Computed values

Q: What does HSE06+D3 give for KYbW2O8 (C2/c)?
A: The theoretical VBM–CBM gap is 4.8 eV.

When Tl4CdI6 (P4/mnc) is measured, the optical gap is 2.8 eV (at an unstated temperature).
Task: estimate the PBE0 result for Tl4CdI6 (P4/mnc).
Answer: theoretical Eg (direct) 3.52 eV

Task: estimate the r²SCAN+D3 result for Li2In2GeS6 (Cc).
Answer: E_f -0.9 eV/atom

Task: estimate the optB88-vdW result for caesium arsenide (Cs3As) (P6_3cm).
Answer: theoretical VBM–CBM gap 0.0 eV

Task: estimate the AM05 result for spodumene (LiAlSi2O6).
Answer: elastic constant C33 259 GPa, elastic constant C44 93.9 GPa and elastic constant C66 77.1 GPa

In the lab, Sn3N4 (Fd-3m) shows a bulk modulus of 149 GPa (γ, spinel, equation of state).
Q: What does PBE+D3 give for spinel tin(IV) nitride (Fd-3m)?
A: The bulk elastic modulus is 170 GPa.

Task: estimate the r²SCAN+rVV10, corrected for spin-orbit coupling result for 6H-perovskite Ba3ZnSb2O9.
Answer: E_f -2.4 eV/atom

In experiments on Pd2Ga (Pnma), the formation enthalpy is -193 kJ/mol, or -0.667 eV per atom (give or take 0.021, by high-temperature direct synthesis calorimetry).
Task: estimate the AM05 result for Pd2Ga (Pnma).
Answer: E_f -0.7 eV/atom